When Ni3Au (space group I4/mmm) is calculated with AM05, the DOS within ~0.4 eV of EF is 1.503 states/eV per atom, the spin polarization near the Fermi level is -62.87 % and the largest atomic spin magnetic moment is 0.573 μ_B.
We ran HSE06 hybrid DFT on SrMnZrN3 (space group P21/m) and found that its calculated band gap is 0.00 eV.
When BeHg2ZnSeTe3 (space group Pm) is calculated with PET-MAD-S 1.6 (machine-learned potential), the volume per atom is 28.6 Å³ per atom.
When ScOsGe (space group P-62m) is calculated with r2SCAN meta-GGA, the a-axis length is 6.968 Å and the length of lattice vector c is 3.437 Å. When it is measured, a = 6.928 Å.
When lead replacing indium (PbIn) (4-fold site) in MgLa2Zn4In3 (space group C222) (1-in-9 replacement) is calculated with r2SCAN meta-GGA, the DOS within ~0.4 eV of EF is 0.341 states/eV per atom.
We ran HSE06 hybrid DFT on Y3ScIn4N8 (space group Cm) and found that its calculated max. energy gap near EF is 2.114 eV and its calculated HOMO-LUMO gap is 2.114 eV.
We ran HISS on the (110) facet of Sr4Mg3Ag (space group P4/mmm) (8.6-Å-thick slab) and found that its calculated band gap is 0.00 eV.
When the (110) facet of InGaAsSb (space group P222_1) (4.3-Å-thick slab) is calculated with DFT (PBEsol), the ionization potential is 5.01 eV.
When LiRhSe2 (space group P-3m1) is calculated with N12, the volume per atom is 17.5 Å³ per atom.
When the (110) facet of Hf2ZnIn (space group P4/mmm) (10.7-Å-thick slab) is calculated with DFT (PBEsol), the surface energy per unit area is 1.64 J/m².
We ran MS-PBEl on a sheet of LaH2I (space group P-3m1) (2 layers) and found that its CBM effective mass is 1.22 mₑ.
We ran HSE06 hybrid DFT on RbSbO2 (space group C2/c) and found that its calculated smallest direct gap is 3.322 eV.
We ran HSEsol on the (001) surface of NdP (space group Fm-3m) (5.8 Å film) and found that its magnetization M is 1.50 μB/atom.
We ran AM05+SOC on La2PoTe (space group P4/mmm) and found that its DOS within ~0.4 eV of EF is 0.754 states/eV per atom.
When zirconium replacing tantalum (ZrTa) (site 1 of 3) in Ta5In (space group C2/m) (1-in-20 replacement) is calculated with r²SCAN+SOC (remark: doubtful: it includes the strain energy of another functional's geometry), the substitution energy E_sub is -0.14 eV.
When Zn substituting for Al in YAlGeO5 (space group Pbam) (1 in 4) is calculated with HSE06 hybrid DFT, the calculated max. energy gap near EF is 3.670 eV, the calculated HOMO-LUMO gap is 1.068 eV, the total spin magnetic moment of the cell is 1 μ_B and the largest atomic spin magnetic moment is 0.329 μ_B.
When a (101) film of RuCo4Al5 (about 11 Å thick ({510} on the underlying cubic axes), with Ge for the outermost Al) is calculated with r2SCAN meta-GGA (remark: doubtful), the work function Φ is 4.28 eV.
We ran SevenNet-0 (machine-learned potential) on NdScGe (space group I4/mmm) and found that its volume per atom is 25.0 Å³ per atom.
We ran DFT-LDA on CaHf4Zn5 (space group P4/mmm) (remark: doubtful: it includes the strain energy of another functional's geometry) and found that its formation enthalpy is -0.14 eV atom⁻¹.
When a (010) film of MgPdF4 (about 13 Å thick ({110} on the underlying tetragonal axes), with Br for the outermost F) is calculated with DFT (PBEsol), the DOS within ~0.2 eV of EF is 0.857 states/eV per atom.
We ran HISS on the (001) facet of SnGe3 (space group Cmcm) (6.3 Å film with H-terminated surfaces) and found that its calculated band gap is 1.96 eV.
We ran DFT (PBEsol) on the (100) facet of Cu7GaSi2 (space group I4/mmm) (5.9-Å-thick slab) (remark: doubtful: the cells may differ in a second way, such as a distortion that only some of them made, so their differences needn't come from the stated change) and found that its surface energy per unit area is 1.34 J/m².
We ran PET-OMat-S (machine-learned potential) on the (10-10) surface of SrPtZn (space group P-62m) (18.8 Å film) and found that its surface energy per unit area is 0.66 J/m².
We ran r2SCAN meta-GGA on palladium replacing indium (PdIn) in rock-salt indium mononitride (6.25% Pd-doped) and found that its a-axis length is 4.643 Å, its ⟨dNN⟩ (dopant site, 6-fold coordination) is 2.302 Å and its change in average atomic volume is -0.780 %.
When TiPtCuAl (space group F-43m) is calculated with r²SCAN+SOC, the calculated band gap is 0.00 eV.
We ran HSE06 hybrid DFT on the (010) facet of CdZn3Te4 (space group Cm) (4.4-Å-thick slab) and found that its EA is 2.83 eV.
We ran r2SCAN meta-GGA on the neutral tin vacancy (VSn) (site 1 of 3) in Sn3Ge4C (space group P3m1) (32-atom supercell, elemental reference states) and found that its defect formation energy is 1.32 eV.
When Cu substituting for Au in CrPd2Au (space group P4/mmm) (1 in 8) is calculated with PET-OMat-S (machine-learned potential), the substitution energy E_sub is 0.19 eV.
We ran HSE06 hybrid DFT on the (100) surface of ZrFeNiSi2 (space group I-4m2) (3.7 Å film) (remark: doubtful: it includes the strain energy of another functional's geometry) and found that its surface energy per unit area is 2.40 J/m².
We ran r2SCAN meta-GGA on aluminum replacing lead (AlPb) (site 2 of 2) in Pb4CdTe5 (space group C2/m) (1-in-12 replacement) and found that its calculated max. energy gap near EF is 0.432 eV and its calculated HOMO-LUMO gap is 0.000 eV.
When the neutral germanium vacancy (VGe) (site 2 of 5) in Ge5Si11 (space group P3m1) (supercell size: 64 atoms, chemical potential limit: Si-rich) is calculated with HSE06 hybrid DFT (remark: doubtful: it includes the strain energy of another functional's geometry), the defect formation energy is 3.08 eV.
When In4GaAlSb6 (space group P3m1) is calculated with DFT-LDA, the formation enthalpy is -0.11 eV atom⁻¹.